{"formula": "Pb₂AlSbO₆", "sg": "P4/mmm, No. 123", "xc": "AM05", "calculated E_gap [eV]": 1.06}
{"formula": "Zr₆NbN₇", "sg": "R-3m, No. 166", "case": "-1% biaxial strain parallel to (0001)", "xc": "BLYP", "calculated E_gap [eV]": 0.00}
{"formula": "Sr₂ScNbO₆", "sg": "I4/m, No. 87", "case": "[100] axis strained by +3%, remaining dimensions unchanged", "xc": "r2SCANh", "calculated E_gap [eV]": 4.17}
{"formula": "SrNi₂As₂", "sg": "P4/nmm, No. 129", "measured": "SrNi2As2 (I4/mmm): band gap 0 eV (a metal, no gap)", "xc": "BLYP", "calculated E_gap [eV]": 0.00}
{"formula": "WSeTe", "sg": "P-6m2, No. 187", "xc": "r2SCAN+D3(BJ)", "calculated E_gap [eV]": 0.62}
{"formula": "GeSn₂N₄", "sg": "Pm, No. 6", "xc": "LDA", "calculated E_gap [eV]": 0.41}
{"formula": "PdNi3Ge2Si2", "sg": "Pm", "case": "at 5 GPa", "xc": "PBEsol", "calculated E_gap [eV]": 0.00}
{"formula": "ScGa2N3", "sg": "P3m1", "case": "on the lattice of ScIn2N3", "xc": "WC", "calculated E_gap [eV]": 0.87}